Computed values

Crystal; Space group; Case; expt.; Functional; Remark; Result
ZrSnSe4; #74; under biaxial strain of -1% in the (100) plane; -; DFT-PBE; -; "density of states N(E) averaged over approximately EF ± 0.4 eV 0.271 states/eV per atom; strain energy 1.075 meV atom⁻¹; ⟨σ∥⟩ (tension positive) -0.587 GPa"
CaNiGeH; #129; under biaxial strain of -1% in the (100) plane; -; DFT-PBEsol; -; "density of states N(E) averaged over approximately EF ± 0.2 eV 0.357 states/eV per atom; strain energy 1.341 meV atom⁻¹; ⟨σ∥⟩ (tension positive) -1.290 GPa"
TiPtS2Se2; #6; -; -; GW (G0W0@PBE); -; computed energy gap 0.65 eV
Mn3Fe3GaGe; P4mm; +2.25% biaxial strain in the (001) plane, other dimensions held; -; DFT-PBE; -; "spin polarization ratio near the Fermi energy 14.67 %; largest on-site spin moment 2.174 μ_B; strain energy 13.13 meV atom⁻¹; ⟨σ∥⟩ (tension positive) 7.093 GPa"
indium(II) selenide; -; 2D form, +2% equibiaxial in-plane strain; -; HSE06@PBE; -; computed minimum vertical band gap 2.682 eV
ordered AlP0.5As0.5; #156; -; -; DFT (LDA); -; "density 3.139 g/cm^3; ⟨dNN⟩ 2.378 Å; length of lattice vector a 3.911 Å; lattice parameter c 19.16 Å; ⟨dNN⟩ (Al site, 4-fold coordination) 2.395 Å"
Na3LiAl4O8; #5; -; -; DFT-r2SCAN; -; directionally averaged hole effective mass (harmonic mean) 2.526 m₀
ordered AlP0.6As0.4; #119; -; -; DFT-PBEsol; -; formation energy per atom -0.52 eV per atom
LiPdGa2; #123; P4/mmm configuration, 67% heteroatomic pairs; LiPdGa2 (Fm-3m): volume = 13.87 Å³/atom (diffraction); SevenNet-l3i5 (machine-learned potential); -; volume per atom 14.7 Å^3/atom
HfTiO4; P2/c; -0.5% uniaxial strain along [001]; -; DFT-PBE; doubtful; directionally averaged hole effective mass (harmonic mean) 1.880 m₀
RhMn3O6; #14; -; -; DFT-r2SCAN; -; largest on-site spin moment 3.990 μ_B
ZrTiMo4N6; P-3m1; +0.75% biaxial strain in the (0001) plane; -; PET-OMAD-S (machine-learned potential); -; "strain energy 1.891 meV atom⁻¹; ⟨σ∥⟩ (tension positive) 3.935 GPa"
ZnTeO4; -; 2D form, using the ZnWO4 cell parameters; -; HSE06@PBE; -; E_vac − E_CBM 5.75 eV
cubic double perovskite Sr2MnMoO6; #225; -; Sr2MnMoO6 (P21/c): volume = 12.81 Å³/atom (diffraction); DFT-PBEsol; doubtful; volume per atom 11.4 Å^3/atom
HfWO5; #107; -; -; RPBE; -; computed energy gap 1.61 eV
Sr2Ti2Sb2OF2; #139; -; -; DFT-PBEsol; -; computed energy gap 0.00 eV
V5B2Si T2 phase; -; under biaxial strain of +0.8% in the (100) plane; -; DFT-PBEsol; -; "density of states N(E) averaged over approximately EF ± 0.4 eV 0.475 states/eV per atom; strain energy 2.319 meV atom⁻¹; ⟨σ∥⟩ (tension positive) 4.201 GPa"
SrBi2Cr2O7; C2; -; -; PBE+U; -; magnetic moment 0.00 Bohr magnetons per atom
B11 ZrAg; #129; -; -; PET-OMAD-S (machine-learned potential); without LO-TO splitting; maximum zone-center phonon frequency (no LO-TO splitting) 212 cm⁻¹
ordered Sn0.5Si0.5O2; #65; under biaxial strain of -0.5% in the (010) plane; -; HSE06@PBE; -; computed energy gap 4.17 eV
FeNiB2; #38; -; -; PW91; -; "density of states N(E) averaged over approximately EF ± 0.2 eV 0.431 states/eV per atom; mean Fermi speed 3.177 10⁵ m/s; spin polarization ratio near the Fermi energy 8.38 %; largest on-site spin moment 1.002 μ_B"
Fe2Sb; #129; -; -; DFT-PBE; -; volume per atom 16.0 Å^3/atom
A15 Nb3Rh; -; under biaxial strain of +1.6% in the (001) plane; unstrained Nb3Rh (Pm-3n): volume = 16.73 Å³/atom (diffraction); DFT-PBEsol; -; volume per atom 17.0 Å^3/atom
Na2ZnSnO4; #1; -; -; mBJ; -; computed energy gap 3.13 eV
Ag2Cu2Al; #107; -; -; DFT-PBEsol; -; computed energy gap 0.00 eV
PtCoCuAl; #99; -; -; PET-OMat-S (machine-learned potential); -; formation energy per atom -0.26 eV per atom
HfZrTi2N2; #4; under biaxial strain of -3.6% in the (010) plane; -; DFT-PBE; -; "length of lattice vector a 5.027 Å; unit-cell parameter b 5.383 Å; lattice parameter c 6.100 Å; density 7.917 g/cm^3; ⟨dNN⟩ 2.111 Å; minimum first-shell coordination distance d_min of Hf 2.197 Å"
Cs2PbCdCl6; #123; under biaxial strain of +1% in the (001) plane; -; DFT-PBEsol; -; volume per atom 32.5 Å^3/atom
Ge2Ga2Se5; #164; -; -; DFT (LDA); -; "density of states N(E) averaged over approximately EF ± 0.2 eV 0.214 states/eV per atom; C11 81.57 GPa; C12 65.41 GPa; C13 26.61 GPa; C33 54.63 GPa; C44 3.95 GPa"
KLiBrI; #160; at 1.5 GPa; -; DFT-PBE; -; "length of lattice vector a 4.312 Å; lattice parameter c 22.25 Å; density 3.517 g/cm^3; ⟨dNN⟩ 2.985 Å; ⟨dNN⟩ (Li site, 6-fold coordination) 2.922 Å"
Ti5NiBSi2; Amm2; +1% biaxial strain in the (001) plane; -; DFT-PBE; -; density of states N(E) averaged over approximately EF ± 0.2 eV 0.930 states/eV per atom
yttrium orthotantalate; #115; -; YTaO4 (P2/c): volume = 12.21 Å³/atom (diffraction); DFT-PBEsol; -; volume per atom 11.2 Å^3/atom